First-principles data

| crystal | space group | case | functional | volume per atom [Å3/atom] | experiment |
|---|---|---|---|---|---|
| InAgPdPt | No. 47 | - | r2SCAN meta-GGA | 17 | - |
| VSi3C4 | Cm | - | r2SCAN+D3(BJ)-ATM | 11 | - |
| BeMgGe₂P₄ | No. 82 | biaxial ε∥ = -1.2%, (001) plane | r2SCANh | 19 | - |
| WY₆O₁₂ | No. 148 | - | PET-OMAD-S (machine-learned potential) | 13 | volume = 13.48 Å³/atom (diffraction) |
| AlGa₂InP₄ | No. 8 | - | PET-OMAD-S (machine-learned potential) | 21 | - |
| GaInMg₂Ba | No. 107 | - | PET-MAD-S 1.6 (machine-learned potential) | 28 | - |
| Au₂SrO₄ | No. 88 | - | r2SCAN+D3(BJ) | 14 | volume = 13.88 Å³/atom (diffraction) |
| MoRu2Cu | P4/mmm | - | HISS | 13 | - |
| CsKPdBr4 | I-4m2 | - | HSE06 hybrid DFT | 41 | - |
| CaLaCu2As2 | P-3m1 | - | r2SCAN meta-GGA | 21 | - |
| Au2AgIn | P4/mmm | - | DFT (PBEsol) | 18 | - |
| HfCdN₂ | No. 122 | - | MACE-MPA-0+D3(BJ) (machine-learned potential) | 15 | - |
| Ag₂YBa | No. 123 | - | r2SCAN+SOC | 28 | - |
| ZnPt₂La₂ | No. 12 | - | DFT (PBEsol) | 22 | - |
| VTi₅CN₅ | No. 156 | - | HSE03 | 9 | - |
| TiSiC2 | P-4m2 | +2% uniaxial strain along [001] | DFT (PBEsol) | 12 | - |